Relaxed structures from a DFT study of interstitial O in GeAsSe (Pnna)

They can include metastable forms and reference structures, such as a clean host or a free molecule. Learned potentials proposed many of the starting structures, and made any amorphous part.

A periodic cell (As16Ge16OSe16, charge +2), relaxed in r2SCAN+rVV10 with forces of up to 0.15 eV/Å left:
49
Lattice="10.1717 0 0 0 10.1885 0 0 0 11.9088" pbc="T T T"
Se 5.603 8.507 1.146
Se 2.155 1.504 1.287
Se 0.306 8.519 1.251
Se 7.136 1.58 1.455
As 9.736 4.05 1.538
As 5.025 3.719 1.595
As 3.151 5.368 1.602
As 8.04 5.828 1.575
Ge 4.006 7.585 2.603
Ge 1.2 10.104 2.743
Ge 6.339 10.013 2.844
Ge 3.613 2.278 3.001
Ge 9.161 7.513 2.952
Ge 8.663 2.448 3.083
Ge 1.216 4.849 3.143
Ge 6.421 4.93 3.207
As 2.852 9.04 4.246
As 4.598 0.586 4.439
As 9.773 0.748 4.447
Se 5.077 6.457 4.423
As 8.032 9.153 4.406
Se 2.228 3.349 4.644
Se 0.478 6.561 4.569
Se 7.407 3.519 4.799
Se 7.863 6.685 7.2
Se 4.596 3.591 7.333
Se 2.809 6.819 7.28
As 7.196 1.004 7.54
Se 10.047 3.674 7.458
As 5.457 9.414 7.518
As 0.429 9.545 7.516
As 2.191 1.088 7.666
Ge 3.853 5.313 8.745
Ge 8.816 5.217 8.767
Ge 6.565 7.73 8.905
Ge 6.06 2.649 8.984
Ge 1.436 7.863 8.951
Ge 8.877 0.142 9.12
Ge 3.843 0.067 9.198
Ge 1.027 2.59 9.247
As 1.937 4.725 10.271
As 7.175 4.325 10.384
As 5.471 6.093 10.398
As 0.105 6.379 10.4
Se 8.071 8.609 10.537
Se 4.71 1.676 10.681
Se 2.879 8.668 10.66
Se 9.65 1.679 10.769
O 2.67 4.605 11.897

A periodic cell (As16Ge16OSe16, charge +1, atomic moments summing to 0.6 μB), relaxed in r2SCAN+rVV10 with forces of up to 0.20 eV/Å left:
49
Lattice="10.1717 0 0 0 10.1885 0 0 0 11.9088" pbc="T T T"
Se 0.405 8.615 1.201
Se 2.157 1.643 1.317
Se 7.176 1.575 1.287
Se 5.342 8.629 1.299
As 9.684 4.158 1.431
As 7.959 5.917 1.4
As 2.892 6.007 1.498
As 4.612 4.258 1.555
Ge 1.188 0.047 2.743
Ge 9.169 7.534 2.779
Ge 6.317 10.167 2.795
Ge 8.613 2.53 2.924
Ge 3.489 2.649 3.024
Ge 1.093 5.187 2.991
Ge 3.97 7.64 2.972
Ge 6.32 5.139 3.097
O 0.2 6.551 3.781
As 8.067 9.19 4.312
As 2.868 9.377 4.334
As 9.706 0.87 4.37
As 4.658 0.959 4.431
Se 7.244 3.556 4.59
Se 2.017 3.698 4.611
Se 5.429 6.725 4.612
Se 0.57 8.248 5.835
Se 8.028 6.553 7.188
Se 4.606 3.342 7.311
Se 9.907 3.429 7.294
Se 2.94 6.53 7.349
As 7.236 0.793 7.391
As 5.477 9.21 7.432
As 2.337 0.958 7.592
As 0.654 9.343 7.856
Ge 8.964 5.034 8.737
Ge 6.597 7.521 8.829
Ge 6.179 2.461 8.885
Ge 3.826 4.961 8.867
Ge 1.079 2.511 9.03
Ge 1.674 7.496 9.109
Ge 8.794 10.173 9.093
Ge 3.955 10.113 9.165
As 7.289 4.129 10.306
As 5.57 5.871 10.341
As 0.385 5.9 10.433
As 2.132 4.16 10.501
Se 8 8.49 10.512
Se 4.884 1.498 10.635
Se 9.793 1.475 10.615
Se 3.075 8.543 10.698

A periodic cell (As16Ge16OSe16, charge +2), relaxed in r2SCAN+rVV10 with forces of up to 0.15 eV/Å left:
49
Lattice="10.1717 0 0 0 10.1885 0 0 0 11.9088" pbc="T T T"
O 2.273 4.737 0.116
Se 5.606 8.527 1.13
Se 2.127 1.516 1.28
Se 0.294 8.529 1.258
Se 7.147 1.605 1.444
As 5.011 3.74 1.537
As 9.749 4.067 1.562
As 3.145 5.399 1.581
As 8.057 5.847 1.581
Ge 3.986 7.621 2.576
Ge 1.181 10.124 2.749
Ge 6.343 10.035 2.823
Ge 3.609 2.302 2.969
Ge 9.163 7.525 2.971
Ge 8.647 2.479 3.099
Ge 1.242 4.88 3.164
Ge 6.401 4.948 3.167
As 2.852 9.073 4.238
As 4.601 0.616 4.409
Se 5.046 6.464 4.383
As 8.02 9.174 4.404
As 9.756 0.772 4.456
Se 2.249 3.355 4.64
Se 0.489 6.593 4.588
Se 7.329 3.52 4.785
Se 7.815 6.691 7.157
Se 2.827 6.821 7.281
Se 4.589 3.616 7.362
Se 10.031 3.683 7.412
As 7.182 1.025 7.537
As 5.449 9.428 7.502
As 0.441 9.57 7.47
As 2.204 1.109 7.643
Ge 8.801 5.235 8.711
Ge 3.889 5.353 8.771
Ge 6.578 7.762 8.892
Ge 1.438 7.896 8.919
Ge 6.065 2.667 8.997
Ge 8.898 0.174 9.082
Ge 3.846 0.092 9.188
Ge 1.036 2.631 9.204
As 1.929 4.77 10.263
As 0.087 6.403 10.322
As 7.201 4.344 10.378
As 5.507 6.127 10.411
Se 8.104 8.642 10.505
Se 2.874 8.691 10.641
Se 4.704 1.696 10.686
Se 9.663 1.718 10.73

A periodic cell (As16Ge16OSe16), relaxed in r2SCAN+rVV10 with forces of up to 0.17 eV/Å left:
49
Lattice="10.1717 0 0 0 10.1885 0 0 0 11.9088" pbc="T T T"
As 4.854 4.551 1.195
Se 7.396 1.364 1.293
Se 5.428 8.517 1.266
Se 1.913 1.457 1.387
As 2.842 6.012 1.437
Se 0.277 8.524 1.36
As 9.803 4.081 1.615
As 8.138 5.877 1.562
O 4.534 2.905 1.764
Ge 6.345 10.068 2.79
Ge 3.974 7.588 2.91
Ge 1.115 10.065 2.921
Ge 3.455 2.198 2.999
Ge 8.623 2.426 3.015
Ge 9.119 7.53 3.04
Ge 1.334 5.03 3.114
Ge 6.354 5.132 3.077
As 4.636 0.68 4.442
As 2.856 9.144 4.426
As 9.65 0.772 4.536
Se 7.063 3.408 4.527
As 7.932 9.16 4.466
Se 2.441 3.591 4.625
Se 5.404 6.67 4.596
Se 0.421 6.577 4.655
Se 9.847 3.551 7.208
Se 8.017 6.711 7.172
Se 4.745 3.521 7.286
Se 2.91 6.694 7.257
As 2.18 0.923 7.502
As 7.245 0.957 7.502
As 0.44 9.339 7.464
As 5.496 9.389 7.455
Ge 8.91 5.138 8.687
Ge 3.818 5.118 8.753
Ge 6.612 7.697 8.826
Ge 1.06 2.601 8.901
Ge 1.523 7.688 8.921
Ge 6.147 2.592 8.976
Ge 8.935 0.042 9.058
Ge 3.848 0.059 9.11
As 7.251 4.316 10.337
As 0.381 6.015 10.31
As 5.512 6.055 10.275
As 2.119 4.277 10.354
Se 8.019 8.624 10.519
Se 4.715 1.648 10.636
Se 9.793 1.665 10.55
Se 2.924 8.651 10.586

A periodic cell (As32Ge32OSe32), relaxed in r2SCAN+rVV10:
97
Lattice="10.1717 10.1885 0 10.1717 -10.1885 0 10.1717 0 -11.9088" pbc="T T T"
As 15.003 4.58 -10.66
Se 15.602 -1.714 -10.582
Se 20.655 -1.582 -10.573
Se 25.767 -1.62 -10.603
Se 17.538 1.373 -10.64
Se 27.659 1.501 -10.568
Se 22.505 1.553 -10.574
Se 20.666 8.454 -10.557
Se 12.109 1.436 -10.528
As 23.187 -4.094 -10.433
As 25.044 4.136 -10.356
As 18.256 5.917 -10.358
As 23.269 5.856 -10.352
As 19.96 -6.068 -10.332
As 18.232 -4.296 -10.334
As 19.937 4.124 -10.321
O 14.689 2.946 -10.057
Ge 16.518 -0.109 -9.111
Ge 26.701 -0.069 -9.09
Ge 21.564 -0.004 -9.067
Ge 11.358 -0.194 -9.023
Ge 18.875 -7.736 -8.884
Ge 14.194 -2.681 -8.922
Ge 19.299 -2.599 -8.902
Ge 24.324 -2.527 -8.933
Ge 13.584 2.202 -8.867
Ge 18.765 2.469 -8.936
Ge 23.937 2.49 -8.922
Ge 19.273 7.539 -8.871
Ge 21.659 -5.118 -8.811
Ge 16.515 5.185 -8.795
Ge 16.542 -5.175 -8.749
Ge 21.601 5.003 -8.724
As 13.069 -1.074 -7.459
As 7.979 -0.972 -7.451
As 18.18 -0.939 -7.465
As 23.257 -0.871 -7.477
As 14.813 0.672 -7.457
As 25.038 0.838 -7.496
As 19.885 0.852 -7.459
As 9.737 0.756 -7.437
Se 17.226 3.429 -7.384
Se 17.444 -6.758 -7.251
Se 20.77 -3.548 -7.28
Se 12.547 3.61 -7.28
Se 15.606 6.743 -7.267
Se 10.517 -3.606 -7.214
Se 15.617 -3.6 -7.249
Se 22.542 3.436 -7.24
Se 18.207 -3.506 -4.695
Se 9.814 3.482 -4.667
Se 14.867 -6.709 -4.617
Se 7.943 -3.514 -4.623
Se 13.053 -3.53 -4.624
Se 14.883 3.499 -4.635
Se 19.951 3.506 -4.648
Se 13.074 6.685 -4.62
As 5.443 -0.883 -4.354
As 10.539 -0.899 -4.378
As 15.646 -0.867 -4.444
As 20.734 -0.881 -4.408
As 12.288 0.842 -4.412
As 7.193 0.852 -4.365
As 17.385 0.889 -4.433
As 22.476 0.869 -4.388
Ge 8.895 5.079 -3.19
Ge 8.877 -5.098 -3.145
Ge 13.968 -5.108 -3.132
Ge 16.767 -2.546 -3.054
Ge 13.971 5.083 -3.14
Ge 11.195 -7.635 -2.983
Ge 11.655 -2.557 -2.957
Ge 11.212 2.535 -2.989
Ge 16.297 2.544 -2.975
Ge 11.649 7.642 -2.965
Ge 6.553 -2.553 -2.943
Ge 6.106 2.538 -2.94
Ge 3.783 0.014 -2.753
Ge 8.881 -0.009 -2.772
Ge 13.983 -0.009 -2.817
Ge 19.054 0.009 -2.832
As 15.672 -4.184 -1.596
As 7.23 4.238 -1.563
As 10.548 5.953 -1.566
As 12.288 -5.973 -1.529
As 10.544 -4.22 -1.538
As 12.294 4.207 -1.547
As 17.385 4.211 -1.532
As 15.634 5.952 -1.53
Se 18.143 -1.585 -1.356
Se 9.764 -8.583 -1.328
Se 2.854 -1.58 -1.28
Se 7.974 -1.603 -1.286
Se 13.074 -1.584 -1.313
Se 4.69 1.604 -1.261
Se 9.799 1.601 -1.308
Se 14.883 1.581 -1.317

A periodic cell (As16Ge16OSe16, charge +2), relaxed in r2SCAN+rVV10 with forces of up to 0.27 eV/Å left:
49
Lattice="10.1717 0 0 0 10.1885 0 0 0 11.9088" pbc="T T T"
Se 2.146 1.657 1.245
Se 0.285 8.595 1.161
Se 7.057 1.493 1.388
As 9.563 4.123 1.446
Se 5.214 8.62 1.411
As 2.839 5.913 1.501
As 7.866 5.908 1.48
As 4.588 4.2 1.593
Ge 0.982 0.137 2.58
Ge 9.127 7.511 2.828
Ge 6.233 10.109 2.938
Ge 8.487 2.526 2.97
Ge 3.421 2.611 3.048
Ge 1.01 5.117 2.986
Ge 3.893 7.498 3.025
Ge 6.237 5.117 3.178
O 0.209 6.535 3.773
As 2.713 9.401 4.111
As 9.646 0.877 4.369
As 8.043 9.158 4.391
As 4.529 0.929 4.559
Se 1.934 3.642 4.616
Se 7.116 3.496 4.657
Se 5.337 6.689 4.711
Se 1.046 8.398 5.622
Se 8.141 6.588 7.13
As 7.258 0.823 7.341
Se 9.956 3.431 7.291
Se 4.623 3.341 7.377
Se 3.014 6.513 7.378
As 5.508 9.228 7.412
As 2.499 1.08 7.616
As 0.832 9.427 7.763
Ge 9.019 5.063 8.704
Ge 6.674 7.532 8.756
Ge 6.256 2.466 8.902
Ge 3.867 4.971 8.935
Ge 1.137 2.554 9.039
Ge 8.87 10.175 8.973
Ge 1.724 7.53 9.075
Ge 4.045 10.137 9.19
As 7.358 4.159 10.287
As 5.655 5.915 10.319
As 0.402 5.958 10.41
Se 8.099 8.504 10.412
As 2.138 4.205 10.542
Se 9.864 1.415 10.559
Se 5.003 1.487 10.668
Se 3.065 8.604 10.696

A periodic cell (As32Ge32OSe32, charge +2), relaxed in r2SCAN+rVV10:
97
Lattice="10.1717 10.1885 0 10.1717 -10.1885 0 10.1717 0 -11.9088" pbc="T T T"
Se 25.93 -1.689 -10.788
Se 20.67 -1.628 -10.668
Se 22.499 1.575 -10.679
Se 15.67 -1.682 -10.555
Se 12.408 1.45 -10.578
Se 27.568 1.542 -10.644
Se 20.719 8.487 -10.592
Se 17.416 1.539 -10.45
As 19.881 -6.077 -10.425
As 14.88 -6.005 -10.387
As 18.193 -4.274 -10.351
As 23.291 5.916 -10.382
As 23.481 -4.811 -10.327
As 15.194 3.741 -10.333
As 19.957 4.124 -10.333
As 18.221 5.884 -10.338
Ge 24.35 -2.565 -9.285
Ge 26.712 -0.102 -9.195
Ge 21.593 -0.022 -9.208
Ge 11.445 -0.114 -9.095
Ge 18.805 -7.736 -8.962
Ge 16.565 -0.145 -9.004
Ge 23.932 2.49 -9.011
Ge 14.217 -2.64 -8.918
Ge 19.36 -2.63 -8.95
Ge 13.834 2.299 -8.882
Ge 19.313 7.555 -8.914
Ge 21.544 -5.352 -8.787
Ge 18.892 2.499 -8.825
Ge 21.638 5.034 -8.765
Ge 16.52 -5.157 -8.743
Ge 16.61 4.946 -8.73
As 23.293 -0.987 -7.703
As 25.009 0.768 -7.628
As 13.09 -1.009 -7.468
As 18.296 -0.983 -7.455
As 8.003 -0.944 -7.543
As 9.748 0.8 -7.531
As 20.022 0.791 -7.488
Se 15.241 6.443 -7.498
Se 20.881 -3.599 -7.373
As 14.88 0.69 -7.397
Se 17.446 -6.752 -7.278
Se 10.556 -3.579 -7.251
Se 12.394 3.35 -7.276
Se 22.554 3.425 -7.304
Se 15.619 -3.578 -7.237
Se 17.559 3.514 -7.127
Se 7.897 -3.512 -4.734
Se 9.818 3.533 -4.667
Se 14.88 3.547 -4.659
Se 14.769 -6.626 -4.584
Se 18.168 -3.482 -4.625
Se 13.028 -3.385 -4.645
Se 13.054 6.728 -4.599
As 10.536 -0.744 -4.475
Se 20.242 3.67 -4.486
As 5.416 -0.832 -4.409
As 15.687 -0.845 -4.37
As 7.144 0.936 -4.44
As 17.426 0.906 -4.371
As 12.331 0.952 -4.417
As 20.772 -0.805 -4.304
As 22.497 0.948 -4.258
Ge 8.826 -4.996 -3.166
Ge 14.095 -4.876 -3.178
Ge 8.921 5.113 -3.159
Ge 13.968 5.118 -3.141
Ge 6.539 -2.522 -3.04
Ge 11.601 -2.356 -3.01
Ge 6.078 2.595 -2.965
Ge 11.211 2.597 -2.977
Ge 16.293 2.599 -2.994
Ge 16.813 -2.49 -2.94
Ge 8.853 0.096 -2.865
Ge 11.672 7.673 -2.901
Ge 13.995 0.063 -2.804
Ge 11.235 -7.637 -2.731
Ge 3.83 0.003 -2.713
Ge 19.079 0.073 -2.732
As 12.15 -5.482 -1.681
As 7.243 4.233 -1.554
As 17.375 4.274 -1.559
As 15.635 6.029 -1.556
As 15.718 -4.16 -1.495
As 10.3 -3.838 -1.543
As 12.308 4.244 -1.528
As 10.553 5.983 -1.517
Se 7.998 -1.567 -1.402
Se 18.233 -1.571 -1.272
Se 13.021 -1.5 -1.314
Se 4.726 1.631 -1.262
Se 9.749 1.654 -1.337
Se 14.887 1.66 -1.316
Se 9.729 -8.53 -1.157
Se 2.922 -1.587 -1.232
O 12.792 -5.559 -0.017

A periodic cell (As32Ge32OSe32, charge +2), relaxed in r2SCAN+rVV10:
97
Lattice="10.1717 10.1885 0 10.1717 -10.1885 0 10.1717 0 -11.9088" pbc="T T T"
Se 20.627 -1.545 -10.745
Se 22.516 1.685 -10.691
Se 15.579 -1.578 -10.564
Se 27.461 1.533 -10.561
Se 17.351 1.624 -10.55
Se 20.641 8.626 -10.588
As 19.787 -6.052 -10.462
Se 25.572 -1.516 -10.502
Se 12.285 1.633 -10.545
As 18.074 -4.264 -10.435
As 23.191 -4.207 -10.419
As 14.787 -5.944 -10.344
As 13.057 -4.185 -10.34
As 14.78 4.252 -10.322
As 19.833 4.282 -10.349
As 18.098 6.037 -10.333
Ge 21.344 0.181 -9.337
Ge 19.315 -2.652 -9.068
Ge 11.381 0.015 -9.084
Ge 16.481 0.003 -9.064
Ge 26.596 0.001 -8.998
Ge 18.738 -7.67 -8.947
Ge 21.397 -5.041 -8.916
Ge 24.257 -2.642 -8.886
Ge 14.153 -2.515 -8.899
Ge 13.632 2.645 -8.857
Ge 18.73 2.625 -8.902
Ge 23.843 2.605 -8.912
Ge 19.229 7.689 -8.913
Ge 21.521 5.148 -8.763
Ge 16.45 -5.073 -8.749
Ge 16.436 5.168 -8.716
O 20.564 -3.625 -8.142
As 23.096 -0.717 -7.811
As 18.229 -0.962 -7.543
As 13.056 -0.839 -7.469
As 9.705 0.906 -7.496
As 14.783 0.931 -7.473
As 19.852 0.909 -7.541
As 7.972 -0.853 -7.44
As 24.934 0.971 -7.391
Se 17.317 -6.716 -7.28
Se 10.484 -3.446 -7.256
Se 22.393 3.521 -7.283
Se 12.175 3.72 -7.269
Se 15.584 -3.476 -7.245
Se 17.355 3.596 -7.221
Se 15.516 6.747 -7.187
Se 21.435 -1.743 -6.293
Se 7.952 -3.57 -4.681
Se 13.03 -3.56 -4.665
Se 18.322 -3.515 -4.73
Se 14.819 -6.764 -4.555
As 17.375 0.847 -4.583
Se 14.842 3.442 -4.634
Se 9.839 3.467 -4.615
Se 20.012 3.46 -4.64
As 15.639 -0.92 -4.519
Se 13.167 6.573 -4.53
As 10.558 -0.879 -4.413
As 7.226 0.848 -4.391
As 12.3 0.871 -4.411
As 5.47 -0.896 -4.345
As 22.798 1.083 -4.289
As 21.143 -0.732 -4.13
Ge 8.901 -5.117 -3.18
Ge 8.98 5.104 -3.162
Ge 13.966 -5.078 -3.123
Ge 16.808 -2.575 -3.141
Ge 6.581 -2.618 -2.983
Ge 11.658 -2.548 -3.004
Ge 16.334 2.494 -3.047
Ge 14.023 4.974 -3.031
Ge 11.273 -7.565 -2.94
Ge 14.007 -0.039 -2.866
Ge 18.989 0.048 -2.925
Ge 6.187 2.541 -2.933
Ge 11.219 2.501 -2.922
Ge 8.896 -0.035 -2.793
Ge 11.867 7.542 -2.815
Ge 3.97 0.029 -2.635
As 10.518 -4.176 -1.564
As 15.705 -4.16 -1.629
As 17.444 4.132 -1.582
As 7.267 4.275 -1.577
As 12.292 -5.894 -1.485
Se 18.221 -1.603 -1.465
As 10.607 5.925 -1.469
As 15.721 5.888 -1.501
Se 9.895 -8.736 -1.376
Se 13.102 -1.611 -1.362
Se 14.98 1.5 -1.362
As 12.324 4.132 -1.446
Se 7.973 -1.635 -1.324
Se 9.759 1.565 -1.287
Se 3.005 -1.558 -1.172
Se 4.877 1.612 -1.168

A periodic cell (As32Ge32OSe32, charge +1, atomic moments summing to 0.6 μB), relaxed in r2SCAN+rVV10:
97
Lattice="10.1717 10.1885 0 10.1717 -10.1885 0 10.1717 0 -11.9088" pbc="T T T"
Se 20.726 -1.526 -10.693
Se 15.599 -1.553 -10.581
Se 25.729 -1.56 -10.559
Se 17.392 1.631 -10.583
Se 22.541 1.633 -10.612
Se 27.574 1.577 -10.602
Se 20.697 8.619 -10.584
As 19.883 -6.012 -10.479
As 18.145 -4.25 -10.471
Se 12.328 1.645 -10.547
As 14.838 -5.942 -10.359
As 23.264 -4.155 -10.401
As 13.101 -4.192 -10.342
As 19.905 4.245 -10.34
As 14.811 4.261 -10.319
As 18.172 6.005 -10.341
Ge 21.55 0.072 -9.161
Ge 19.357 -2.63 -9.091
Ge 11.431 0.021 -9.089
Ge 16.52 0.023 -9.083
Ge 26.692 0.012 -9.079
Ge 18.834 -7.635 -8.967
Ge 21.466 -4.982 -8.912
Ge 14.199 -2.512 -8.912
Ge 24.337 -2.544 -8.899
Ge 18.808 2.57 -8.915
Ge 23.926 2.588 -8.92
Ge 19.285 7.669 -8.914
Ge 16.524 -5.062 -8.785
Ge 13.662 2.663 -8.849
Ge 21.589 5.118 -8.751
Ge 16.496 5.146 -8.731
O 20.582 -3.605 -8.125
As 18.257 -0.961 -7.558
As 23.237 -0.785 -7.563
As 8.03 -0.843 -7.478
As 13.107 -0.83 -7.478
As 9.762 0.917 -7.503
As 14.828 0.948 -7.473
As 19.911 0.876 -7.514
As 25.05 0.947 -7.477
Se 17.455 -6.644 -7.297
Se 10.536 -3.47 -7.253
Se 15.648 -3.472 -7.274
Se 22.506 3.527 -7.264
Se 12.2 3.743 -7.265
Se 17.415 3.559 -7.247
Se 15.586 6.734 -7.225
Se 20.949 -1.913 -6.076
Se 7.993 -3.559 -4.66
Se 13.07 -3.569 -4.658
Se 18.245 -3.548 -4.652
Se 14.858 3.466 -4.653
Se 14.86 -6.778 -4.592
Se 20.014 3.445 -4.645
Se 9.838 3.48 -4.594
As 15.644 -0.934 -4.469
As 17.386 0.826 -4.521
Se 13.123 6.604 -4.535
As 5.503 -0.908 -4.356
As 10.571 -0.897 -4.411
As 7.252 0.841 -4.393
As 12.309 0.857 -4.415
As 22.671 0.952 -4.312
As 20.995 -0.827 -4.026
Ge 8.927 -5.129 -3.175
Ge 13.981 -5.126 -3.139
Ge 14.036 5.01 -3.061
Ge 8.962 5.082 -3.107
Ge 6.609 -2.612 -2.969
Ge 11.685 -2.564 -3
Ge 16.764 -2.59 -3.048
Ge 16.323 2.509 -3.043
Ge 11.252 -7.62 -2.943
Ge 6.185 2.521 -2.946
Ge 11.24 2.499 -2.93
Ge 8.92 -0.033 -2.788
Ge 14.003 -0.031 -2.848
Ge 18.952 0.035 -2.808
Ge 11.849 7.517 -2.758
Ge 3.94 -0.004 -2.681
As 10.557 -4.202 -1.561
As 15.67 -4.219 -1.577
As 17.453 4.14 -1.579
As 12.307 -5.943 -1.506
As 12.361 4.123 -1.46
As 7.248 4.228 -1.537
As 15.729 5.896 -1.505
Se 18.148 -1.609 -1.356
Se 14.952 1.534 -1.355
As 10.616 5.883 -1.425
Se 9.836 -8.669 -1.322
Se 8.013 -1.634 -1.313
Se 13.115 -1.615 -1.348
Se 9.803 1.558 -1.282
Se 3.048 -1.59 -1.166
Se 4.828 1.599 -1.214

A periodic cell (As16Ge16OSe16, charge +2), relaxed in r2SCAN+rVV10 with forces of up to 0.19 eV/Å left:
49
Lattice="10.1717 0 0 0 10.1885 0 0 0 11.9088" pbc="T T T"
O 7.582 5.626 0.008
Se 0.504 8.484 1.182
Se 5.467 8.494 1.249
Se 7.285 1.505 1.282
Se 2.073 1.564 1.404
As 4.693 4.078 1.526
As 2.988 5.848 1.541
As 10.066 3.797 1.552
As 8.231 5.455 1.665
Ge 9.146 7.57 2.724
Ge 6.328 10.1 2.741
Ge 1.284 10.027 2.825
Ge 4.108 7.523 2.938
Ge 8.73 2.311 2.989
Ge 3.602 2.435 3.022
Ge 6.307 4.856 3.179
Ge 1.364 4.959 3.181
As 7.975 9.088 4.284
As 9.737 0.633 4.43
As 4.718 0.765 4.419
As 2.982 9.171 4.386
Se 0.156 6.508 4.505
Se 5.564 6.577 4.591
Se 7.355 3.363 4.654
Se 2.328 3.488 4.739
Se 2.773 6.673 7.132
Se 7.927 6.84 7.288
Se 9.679 3.622 7.357
As 2.138 1.037 7.524
Se 5.088 3.733 7.523
As 0.397 9.441 7.486
As 5.552 9.589 7.502
As 7.297 1.136 7.685
Ge 3.738 5.258 8.737
Ge 8.936 5.334 8.784
Ge 1.501 7.734 8.847
Ge 6.544 7.901 8.94
Ge 0.996 2.673 8.976
Ge 3.817 0.171 9.1
Ge 8.958 0.08 9.181
Ge 6.152 2.592 9.334
As 7.018 4.808 10.349
As 2.115 4.352 10.36
As 0.421 6.131 10.388
As 5.144 6.453 10.352
Se 3.017 8.605 10.485
Se 8.011 8.682 10.644
Se 9.845 1.672 10.674
Se 4.549 1.684 10.791

A periodic cell (As16Ge16OSe16, charge +1, atomic moments summing to 0.6 μB), relaxed in r2SCAN+rVV10 with forces of up to 0.15 eV/Å left:
49
Lattice="10.1717 0 0 0 10.1885 0 0 0 11.9088" pbc="T T T"
Se 0.333 8.601 1.23
Se 2.131 1.611 1.274
Se 7.265 1.557 1.288
Se 5.558 8.512 1.317
As 4.73 4.18 1.521
As 2.979 5.908 1.477
As 8.01 5.954 1.535
As 9.769 4.248 1.575
Ge 1.268 10.165 2.736
Ge 6.364 10.169 2.796
Ge 3.587 2.526 2.924
Ge 8.674 2.506 2.946
Ge 4.036 7.612 2.91
Ge 9.126 7.639 2.927
Ge 1.309 5.114 3.127
Ge 6.34 5.086 3.153
As 2.914 9.268 4.336
As 4.655 0.847 4.361
As 9.785 0.846 4.371
As 8.037 9.288 4.383
Se 2.205 3.514 4.602
Se 7.299 3.502 4.617
Se 5.334 6.626 4.639
Se 0.395 6.716 4.593
Se 7.747 6.663 7.058
Se 4.737 3.492 7.187
Se 9.881 3.507 7.182
As 7.293 0.893 7.436
Se 2.793 6.649 7.428
As 5.477 9.383 7.429
As 2.091 0.876 7.548
As 0.447 9.218 7.715
Ge 8.63 5.03 8.459
Ge 3.846 5.009 8.758
Ge 6.18 2.565 8.85
Ge 6.515 7.67 8.854
Ge 0.995 2.562 8.971
Ge 8.857 0.013 9.141
Ge 3.88 0.114 9.077
Ge 1.718 7.755 9.249
O 9.752 6.071 9.411
As 7.226 4.248 10.278
As 5.479 5.984 10.305
As 2.333 3.998 10.43
Se 4.799 1.693 10.562
Se 9.694 1.676 10.609
Se 7.865 8.627 10.565
As 0.798 5.952 10.698
Se 3.212 8.782 10.738

A periodic cell (As16Ge16OSe16, charge +1, atomic moments summing to 0.7 μB), relaxed in r2SCAN+rVV10 with forces of up to 0.27 eV/Å left:
49
Lattice="10.1717 0 0 0 10.1885 0 0 0 11.9088" pbc="T T T"
Se 7.227 1.539 1.304
Se 2.144 1.577 1.341
Se 0.391 8.525 1.267
Se 5.438 8.534 1.271
As 2.95 5.856 1.548
As 8.031 5.852 1.507
As 4.686 4.119 1.584
As 9.803 4.143 1.563
Ge 1.25 10.124 2.782
Ge 6.317 10.131 2.784
Ge 4.025 7.572 2.933
Ge 9.092 7.59 2.892
Ge 3.567 2.487 3.025
Ge 8.652 2.487 2.962
Ge 6.344 5.047 3.15
Ge 1.266 5.049 3.186
As 4.655 0.793 4.419
As 9.73 0.802 4.377
As 2.905 9.222 4.373
As 7.983 9.222 4.364
Se 7.284 3.484 4.638
Se 0.261 6.635 4.622
Se 5.441 6.659 4.619
Se 2.184 3.483 4.693
Se 9.787 3.585 7.218
Se 2.759 6.661 7.158
As 2.131 0.951 7.428
Se 4.908 3.728 7.389
Se 7.783 6.604 7.386
As 0.368 9.376 7.413
As 7.212 0.924 7.465
As 5.474 9.364 7.46
Ge 8.927 5.115 8.795
Ge 3.683 5.203 8.761
Ge 1.439 7.706 8.842
Ge 1.047 2.63 8.858
Ge 3.786 0.089 9.027
Ge 8.897 0.051 9.045
Ge 6.154 2.493 9
Ge 6.522 7.798 9.026
As 0.38 6.075 10.345
As 2.075 4.273 10.369
Se 9.776 1.69 10.53
As 7.535 3.9 10.472
O 5.949 4.82 10.511
As 5.059 6.41 10.458
Se 2.886 8.657 10.49
Se 4.615 1.654 10.588
Se 8.032 8.698 10.611
